Computed values

HISS predicts that CaZnW2O8 [I-4] has a cell volume per atom of 11.8 A^3/atom.

DFT (PBEsol) predicts that Sr2Ni3AuZn4 [Amm2] has a cell volume per atom of 17.9 A^3/atom.

r2SCAN+SOC predicts that TiPtAu [P4/nmm] has a cell volume per atom of 16.1 A^3/atom.

DFT-LDA predicts that Mg5Co [P4/mmm] has a cell volume per atom of 18.3 A^3/atom.

HISS predicts that SrCaAu2Ga2 [P-3m1] (+1.5% [1-100] uniaxial strain) has a cell volume per atom of 23.5 A^3/atom.

SevenNet-0+D3(BJ) (machine-learned potential) predicts that TiAs2O6F2 [P-3] has a cell volume per atom of 14.4 A^3/atom.

DFT (PBEsol) gives MAX-phase Zr2InN ((11-20) biaxial strain, ε = -1%) a cell volume per atom of 16.8 A^3/atom.

PET-OMAD-S (machine-learned potential) gives SrSnSe2 [P4/mmm] a cell volume per atom of 28.2 A^3/atom.

HSE06 hybrid DFT gives InGaBP3 [P63mc] ((0001) biaxial strain, ε = -1%) a cell volume per atom of 18.6 A^3/atom.

HSE06 hybrid DFT gives IrNi5 [Cmmm] ((010) biaxial strain, ε = -1.5%) (remark: doubtful: the cell isn't fully relaxed) a cell volume per atom of 11.7 A^3/atom.

rVV10 predicts that BiPS2I2 [Pm] has a cell volume per atom of 32.0 A^3/atom.

MS1 predicts that ZrVCo [Imma] has a cell volume per atom of 14.9 A^3/atom.

DFT (PBEsol) gives SnGe2Te3 [Cm] a cell volume per atom of 27.9 A^3/atom.

r2SCAN meta-GGA gives MnZnSn2O6 [R3] a cell volume per atom of 11.7 A^3/atom.

OFR2 predicts that MgTiAuPt [F-43m] has a cell volume per atom of 16.1 A^3/atom.

DFT (PBEsol) predicts that HfMoSi2C4 [P3m1] has a cell volume per atom of 12.2 A^3/atom.

PBEsol+D3 gives NaHS [P21/m] a cell volume per atom of 15.9 A^3/atom.

r2SCAN+D4 predicts that Cd3ZnS3Te [P3m1] ((0001) biaxial strain, ε = -1.5%) has a cell volume per atom of 25.3 A^3/atom.

r2SCAN meta-GGA gives chalcopyrite MgSiN2 a cell volume per atom of 10.5 A^3/atom.

HSE12s gives Ba2CdBi2 [Cmc21] a cell volume per atom of 40.3 A^3/atom.

MACE-MPA-0 (machine-learned potential) predicts that AgCu2AsTe4 [Pmn21] has a cell volume per atom of 28.9 A^3/atom.

SCAN+rVV10 gives Ti2Mn2Ru [R-3m] (remark: doubtful) a cell volume per atom of 14.4 A^3/atom.

GAM gives Y2Fe4Si3Ge [Amm2] a cell volume per atom of 14.5 A^3/atom.

r2SCAN meta-GGA gives Co8Al3C [P422] a cell volume per atom of 11.3 A^3/atom.

Experimentally, Ti2ReB2 (P4/mbm) has a volume of 11.09 Å³/atom (diffraction). r2SCAN+SOC predicts that Ti2ReB2 [P4/mbm] has a cell volume per atom of 11.1 A^3/atom.

optB88-vdW predicts that SrZnGa2O5 [C2] has a cell volume per atom of 13.1 A^3/atom.

r2SCAN meta-GGA predicts that NaLiAu2F8 [C2/m] has a cell volume per atom of 14.1 A^3/atom.

optPBE-vdW gives CaTiCu2Ge [I-4m2] a cell volume per atom of 18.1 A^3/atom.

r2SCAN meta-GGA predicts that Mo3WN4 [P-6m2] (+1.6% [11-20] uniaxial strain) has a cell volume per atom of 10.2 A^3/atom.

EAM (force field) predicts that WMoPt4 [P4/mmm] has a cell volume per atom of 15.6 A^3/atom.

AM05 predicts that TiCrNiAl [F-43m] (-1.2% [001] uniaxial strain) has a cell volume per atom of 12.7 A^3/atom.

r2SCAN-L gives Zr5Pt3 [P-4m2] a cell volume per atom of 19.3 A^3/atom.